{"compound": "SrPtAs", "space_group": "I4₁md", "experiment": "SrPtAs (P63/mmc): band gap 0 eV (a metal, no gap)", "method": "r²SCAN", "calculated band gap [eV]": 0.00}
{"compound": "Rh2AlGe2", "space_group": "P-3m1", "method": "PBEsol", "calculated band gap [eV]": 0.00}
{"compound": "double perovskite NaBa₂IO₆", "method": "r²SCAN+rVV10", "calculated band gap [eV]": 3.28}
{"compound": "ZnThTeO₆", "space_group": "P3̄1c", "method": "HSE06", "calculated band gap [eV]": 5.13}
{"compound": "Pt₃Hg₂Zn", "space_group": "P4/mmm", "method": "r²SCAN", "calculated band gap [eV]": 0.00}
{"compound": "rutile-type iron(II) fluoride", "method": "r²SCAN+U", "calculated band gap [eV]": 2.93}
{"compound": "ZnBe(SeCN)₄", "space_group": "P4̄", "method": "DD-RSH-CAM with spin-orbit coupling", "calculated band gap [eV]": 6.14}
{"compound": "BaPo(BO₃)₂", "space_group": "R3̄", "method": "PBEsol", "calculated band gap [eV]": 3.42}
{"compound": "titanium dioxide", "space_group": "I4/mmm", "experiment": "TiO2 (TiO2(B)): band gap 3.0 eV (n-type)", "method": "HSE06", "calculated band gap [eV]": 3.11}
{"compound": "ThNiIn", "space_group": "P-62m", "method": "r²SCAN", "calculated band gap [eV]": 0.00}
{"compound": "Sr₃Sc₂O₅I₂", "space_group": "I4/mmm", "method": "r²SCAN+rVV10", "calculated band gap [eV]": 4.41}
{"compound": "chrysoberyl (beryllium aluminate)", "experiment": "band gap 9.0 eV (approximate value)", "method": "r²SCAN", "calculated band gap [eV]": 7.35}
{"compound": "Pb₂(BO₃)(NO₃)", "space_group": "P3", "method": "r²SCAN+rVV10", "calculated band gap [eV]": 3.19}
{"compound": "monoclinic hafnium oxide", "experiment": "band gap 5.7 eV (monoclinic)", "method": "HSE06", "calculated band gap [eV]": 5.68}
{"compound": "scandium chloride", "space_group": "R3̄", "method": "HSE06", "calculated band gap [eV]": 5.16}
{"compound": "RbFeSeS", "space_group": "Immm", "method": "HSE06", "calculated band gap [eV]": 2.08}
{"compound": "Zr₂Pd₂InSb", "space_group": "I4̄2d", "method": "vdW-DF3-opt2", "calculated band gap [eV]": 0.47}
{"compound": "BaPH", "space_group": "R3m", "method": "r²SCAN", "calculated band gap [eV]": 1.08}
{"compound": "rubidium cyanate", "space_group": "Ima2", "method": "r²SCAN+rVV10", "calculated band gap [eV]": 5.23}
{"compound": "Si(OH)₂F₂", "space_group": "P2₁/c", "method": "r²SCAN+rVV10", "calculated band gap [eV]": 6.91}
{"compound": "NaIn₂Sn", "space_group": "P4/mmm", "method": "PBE", "calculated band gap [eV]": 0.00}
{"compound": "IrAsTe", "space_group": "P213", "method": "HSE06", "calculated band gap [eV]": 1.48}
{"compound": "LiBeAs", "space_group": "P4/nmm", "method": "an optimally tuned hybrid with spin-orbit coupling", "calculated band gap [eV]": 1.70}
{"compound": "BaNiS₂", "space_group": "Cmcm", "method": "HSE06", "calculated band gap [eV]": 1.60}
{"compound": "potassium hexatitanate", "space_group": "C2/m", "method": "HSE06", "calculated band gap [eV]": 4.46}
{"compound": "BaIrIn₂Pb₂", "space_group": "Pmma", "method": "r²SCAN", "calculated band gap [eV]": 0.00}
{"compound": "NaMnBi", "space_group": "Cmcm", "method": "HSE06", "calculated band gap [eV]": 0.82}
{"compound": "CuTe2I", "space_group": "P21/c", "experiment": "optical gap 1.2 eV (single crystal, 298 K, spectral reflectance)", "method": "HSE06", "calculated band gap [eV]": 1.51}
{"compound": "Sr₃Ge₂O₃Te₃", "space_group": "R3m", "method": "r²SCAN+rVV10", "calculated band gap [eV]": 1.36}
{"compound": "Pb₂Pt₃Se₆", "space_group": "P3m1", "method": "HSE06", "calculated band gap [eV]": 0.63}
{"compound": "Li₂(NO₂)(NO₃)", "space_group": "C2", "method": "HSE06", "calculated band gap [eV]": 4.15}
{"compound": "ZrOTe", "space_group": "P4/nmm", "method": "G0W0 with spin-orbit coupling", "calculated band gap [eV]": 1.37}